DFT results

Within DFT (r2SCAN), W substituting for Ti in half-Heusler PtTiGe (on 1 of 8 sublattice sites) is found to have a cell spin magnetic moment of 1.998 Bohr magnetons and a largest local magnetic moment (spin contribution) of 0.998 Bohr magnetons.

the CuCo2Ti3(1 1 0) surface [P4/mmm] (8.3 Å thick layer) was studied in DFT (PBEsol), where its E_surf equals 1.9 J/m2.

A neutral Fe interstitial in marcasite FeS2 [Pnnm] (24-atom cell, Fe-rich) was studied in PET-OMat-S (machine-learned potential), where its formation enthalpy equals 2.1 eV.

As measured, NiErSb (F-43m) has a = 6.267 Å (polycrystal, powder X-ray diffraction). half-Heusler NiErSb was studied in DFT (PBEsol), where its lattice parameter a equals 6.251 angstrom.

A slab cut parallel to the (11-20) plane of PtSrAs (approximately 11 Å thick, indexed in the ordered unit cell, with Na on the outermost Sr sites) was studied in HISS+SOC, where its DOS near EF (about ±0.2 eV) equals 0.450 states/eV per atom.

AlGa3P2Sb2 [Cmm2] was studied in DFT (r2SCAN), where its lattice parameter a equals 8.186 angstrom, its cell length b equals 8.191 angstrom and its c lattice constant equals 5.822 angstrom.

Within DFT (PBEsol), the AmCl3(0001) surface [P63/m] (4.1 Å thick layer) (remark: doubtful: the result may have an error that comes from the set-up or the analysis) is found to have a largest local magnetic moment (spin contribution) of 5.724 Bohr magnetons.

A neutral missing Ni atom (site 1 of 3) in Ni3PdN [C2/m] (periodic cell with 30 atoms) was studied in hybrid DFT (HSE06), where its DOS near EF (about ±0.4 eV) equals 0.544 states/eV per atom.

A slab cut parallel to the (010) plane of SnRuSe (approximately 9 Å thick, indexed in the ordered unit cell, with Te on the outermost Se sites) was studied in MS1, where its DOS near EF (about ±0.2 eV) equals 0.599 states/eV per atom.

Within hybrid DFT (HSE06), HgMgSe2 [Cm] is found to have a ΔHf of -0.9 eV per atom.

Within PBEsol+DMFT, Fe substituting for Co (8-fold site) in Ga3Co4Mn [R-3m] (on 1 of 16 sublattice sites) is found to have a largest long-lived d-shell local moment in the paramagnetic state of 3.324 Bohr magnetons and a largest instantaneous d-electron local moment of 3.525 Bohr magnetons.

Within GAM, Ga substituting for Pb in PbAgCsF6 [P312] (with 16.7% gallium) (remark: doubtful: the moment doesn't fit the electron count, so bands are partly filled on this k-mesh) is found to have a cell spin magnetic moment of 0.897 Bohr magnetons and a largest local magnetic moment (spin contribution) of 0.175 Bohr magnetons.

Within DFT (PBEsol), Fe substituting for Co (site 4 of 4) in Co7Cu [R-3m] (3.57% Fe) is found to have a DOS near EF (about ±0.4 eV) of 1.046 states/eV per atom, a spin polarization near the Fermi level of -57.75 %, a cell spin magnetic moment of 45.11 Bohr magnetons and a largest local magnetic moment (spin contribution) of 2.512 Bohr magnetons.

Au substituting for Cu in CuNiSrSi [P-6m2] (on 1 of 8 sublattice sites) was studied in r²SCAN+rVV10, where its DOS near EF (about ±0.4 eV) equals 0.459 states/eV per atom.

Within DFT (r2SCAN), the CuPt-ordered In2PAs(11-20) surface (6.3 Å thick layer) is found to have an ionization potential (IP) of 5.3 eV.

A slab cut parallel to the (010) plane of MnCa2O4 (with a thickness of about 14 Å, orientation given in the ordered crystal's own axes) was studied in DFT-LDA, where its net magnetization equals 0.4 μB per atom.

fluorite-type PuH2 was studied in hybrid DFT (HSE06) (remark: not the ground state), where its DOS near EF (about ±0.4 eV) equals 0.617 states/eV per atom, its spin polarization near the Fermi level equals 85.68 % and its largest local magnetic moment (spin contribution) equals 4.541 Bohr magnetons.

Within DFT (r2SCAN), Li2Sb [P31c] is found to have a calculated energy separation between the highest filled and lowest empty states of 0.000 eV.

Within r²SCAN+rVV10, CrNa3SiCO7 [P21/m] is found to have an effective mass of electrons of 2.82 m0.

Within DFT (r2SCAN), Zn3Sr [C2/m] is found to have a V/N of 20 A^3/atom.

Within DFT (PBEsol), the CuAg2Mg(1 0 0) surface [I-4m2] (5.9 Å thick layer) is found to have a DOS near EF (about ±0.2 eV) of 0.376 states/eV per atom.

Within DFT (PBEsol), O substituting for C (next to 6 Nb) in Nb5TiC2N4 [P1] (on 1 of 8 sublattice sites) (remark: doubtful) is found to have a substitutional energy of -2.8 eV.

A neutral missing In atom (site 4 of 4) in Al3In4P7 [R3m] (periodic cell with 42 atoms) was studied in DFT (r2SCAN) (remark: doubtful), where its cell spin magnetic moment equals 1 Bohr magnetons.

Within hybrid DFT (HSE06), the Zn2Hg2MgTe5(1 0 0) surface [I-4m2] (8.9 Å thick layer) is found to have an EA of 3.8 eV.